Simulation summary

At the r²SCAN level, AgIn8 [I4/mmm] (under 2 GPa pressure) shows a volume of 24 Å3/atom.
At the OFR2 level, C2NTi3 [Immm] shows a volume of 10 Å3/atom.
According to GGA-PBEsol, Ag2Ge2Sm [I4/mmm] (under biaxial strain of +1% in the (001) plane) has a volume of 20 Å3/atom.
At the r²SCAN level, Al3Co4Ge [P4/mmm] (under 10 GPa pressure) shows a volume of 11 Å3/atom.
At the EAM (force field) level, CoPd2Pt2 [I4/mmm] (under 5 GPa pressure) shows a volume of 14 Å3/atom.
According to r2SCAN+D3(BJ), PtTa2S4Se2 [C2/m] (+1.2% uniaxial strain along [010]) has a volume of 20 Å3/atom.
At the r²SCAN level, Al2Te5 [C2/m] shows a volume of 32 Å3/atom.
According to SevenNet-l3i5 (machine-learned potential), La2Rh2PdSn3 [Amm2] (-1% biaxial strain in the (001) plane) has a volume of 24 Å3/atom.
At the r²SCAN level, CrRu3 [Pm-3m] shows a volume of 13 Å3/atom.
According to HSE06, indium disilicate [C2/m] (under biaxial strain of -3% in the (010) plane) has a volume of 12 Å3/atom. When unstrained In2Si2O7 (C2/m) is measured, the volume is 11.89 Å³/atom (300 K, diffraction).
According to r²SCAN, Sc2CuO4 [I4/mmm] has a volume of 11 Å3/atom.
According to BEEF-vdW, ClNdO4Sb2 [P4/mmm] has a volume of 17 Å3/atom.
According to r2SCAN+rVV10, Al8W [I4/mmm] (under biaxial strain of -1% in the (001) plane) has a volume of 15 Å3/atom.
At the TM level, AsMgNaO4 [I-4] shows a volume of 15 Å3/atom.
At the r²SCAN level, BaNi2Si [P63/mmc] shows a volume of 20 Å3/atom.
At the MACE-MPA-0 (machine-learned potential) level, BCCoSc [Pmc21] shows a volume of 11 Å3/atom.
At the r²SCAN level, C14H18Br2At2N2 [P-1] (+0.75% uniaxial strain along [100]) shows a volume of 13 Å3/atom.
At the PET-OMAD-S (machine-learned potential) level, N8Pb3Si3 [P-6] shows a volume of 14 Å3/atom.
According to SevenNet-0 (machine-learned potential), Ir3Ni4 [Imm2] has a volume of 13 Å3/atom.
According to PET-OMAD-S (machine-learned potential), CaIrPb2 [Cmcm] (under biaxial strain of -1% in the (001) plane) has a volume of 24 Å3/atom.
According to LDA, stannite-type silver zinc tin sulfide has a volume of 21 Å3/atom.
At the GGA-PBEsol level, ordered Hg0.5Cd0.5S0.5Te0.5 [R3m] shows a volume of 30 Å3/atom.
According to PET-OMat-S (machine-learned potential), PdTa [P4/nmm] (uniaxial strain ∥ [100]: -1%) has a volume of 17 Å3/atom.
According to HSEsol, MAX-phase CGaV2 (under biaxial strain of -1.2% in the (10-10) plane) has a volume of 11 Å3/atom.